First-principles data

Nb₂Se₆Sn₃Ta (space group P6̄2m, hexagonal) / PBEsol / V/N 23 Å^3/atom
HgPbSe₂ (space group P4̄m2, tetragonal), (110) biaxial strain, ε = +3% / HSE06 / theoretical band gap Eg 0.7 eV
Ba8ZnCd3 (space group C2/m) / HISS / theoretical band gap Eg 0.0 eV
Cr₄TiV (space group F4̄3m, cubic) / MACE-MPA-0 (machine-learned potential) / V/N 13 Å^3/atom
O₃ScY (space group Imma, orthorhombic), external pressure of 15 GPa / r2SCAN / longest Sc–neighbour distance in the first coordination sphere 2.082 Å / volume change -7.523 %
BiInS₄ (space group P2/c, monoclinic) / HSE06 / V/N 25 Å^3/atom
ordered Ga₀.₅Al₀.₅Se₀.₅S₀.₅ (space group P3m1, trigonal) / PBEsol+D3(BJ) / theoretical band gap Eg 0.9 eV
2H-S₂Sn, ε_[112̄0] = +0.8%, uniaxial / vdW-DF2 / energy difference ΔE with respect to the unstrained lattice 0.429 meV per atom / uniaxial stress (tension positive) 0.658 GPa
ordered Ba₀.₇₅Sr₀.₂₅ (space group P6̄m2, hexagonal) / HISS / theoretical band gap Eg 0.0 eV
COS (space group R3m, rhombohedral) / r2SCAN+D3(BJ) (remark: without LO-TO splitting) / highest optical phonon frequency at Γ 2055 cm^-1 [experiment: COS (R3m): highest zone-centre phonon = 2004 cm⁻¹ (film, 65 K, infrared transmission at normal incidence)]
ordered Hf₀.₅Ti₀.₅Ru (space group Fm3̄m, cubic), (001) biaxial strain, ε = +2.4% / HSE06 / min. optical phonon freq. at Γ (imag. as negative) 166.3 cm^-1
K2Cd2OSe2 (space group C2/m) / HSE06 / unit cell dimension a 13.16 Å / lattice parameter b 4.236 Å / unit-cell parameter c 7.612 Å / calculated density 4.376 g/cm3 / average nearest-neighbor distance 2.489 Å / lattice angle β of the conventional cell 121.4 degrees
O₄PRb₂Tl (space group I4̄2m, tetragonal) / HLE16 / CBM effective mass 3.02 m_0
C₃NRu₄Ti₄ (space group I4mm, tetragonal) / MACE-MPA-0 (machine-learned potential) / min. optical phonon freq. at Γ (imag. as negative) 61.03 cm^-1
ordered Sc₀.₅Al₀.₅BN₂ (space group Pm, monoclinic) / SevenNet-0 (machine-learned potential) / min. optical phonon freq. at Γ (imag. as negative) 163.2 cm^-1
Ca2PtZn (space group Amm2) / HSE06 / transverse elastic wave velocity in the polycrystal 1.907 km s⁻¹ / Debye characteristic temperature from elastic data 216.7 K